| Crystal | Space group | System | Method | Remark | Result | measured |
|---|---|---|---|---|---|---|
| tetragonal CaLa2BaS5 | I4/mcm, tetragonal | - | DFT-PBEsol | - | computed lowest direct band-gap energy E_dir 1.063 eV | - |
| tetragonal Zn4SSe2Te | I-42m, tetragonal | - | SCAN0 | doubtful: the cell isn't fully relaxed | computed band-gap energy 3.34 eV | - |
| monoclinic LuS2 | C2/m, monoclinic | - | DFT-PBEsol | - | formation energy from the elements -1.73 eV atom⁻¹ | - |
| triclinic In4Al8Fe9 | P1, triclinic | ε_biax = +2.25% in the (100) plane | WC | - | magnetic moment per atom 0.75 μB/atom | - |
| orthorhombic indium vanadate | Cmcm, orthorhombic | - | PET-OMat-S (machine-learned potential) | - | volume 14.4 Å^3/atom | volume 13.53 Å³/atom (diffraction) |
| orthorhombic CoC4N2H4F2 | Cmmm, orthorhombic | - | rVV10 | not the ground state | maximum atom-resolved spin moment 2.634 μ_B | - |
| rhombohedral Mg3Hg2S4Se | R3m, rhombohedral | [11-20], [0001] shear strain component = +3% | DFT-r2SCAN | - | mean nearest-neighbour (NN) spacing 2.487 Å; minimum distance from Mg to its nearest neighbors 2.442 Å; longest Mg bond length in the first coordination shell 2.543 Å | - |
| orthorhombic TiHf2GeO8 | Cmmm, orthorhombic | - | SG4 | - | CBM effective mass 0.97 mₑ | - |
| tetragonal FeCs2BrF6 | I4/mmm, tetragonal | AFM, alternating (110) planes | DFT-HSE06 | - | computed band-gap energy 3.02 eV | - |
| orthorhombic CdLi2GeSe2Te2 | Ama2, orthorhombic | - | rSCAN | doubtful: it includes the strain energy of another functional's geometry | ΔE relative to the Fmm2 configuration 106.1 meV atom⁻¹ | - |
| Pb2SeTe | - | two-dimensional structure | vdW-DF3-opt2 | doubtful | ionisation energy 4.67 eV | - |
| rhombohedral In4CuNi2 | R-3m, rhombohedral | - | r²SCAN+rVV10 | - | formation energy from the elements -0.06 eV atom⁻¹ | - |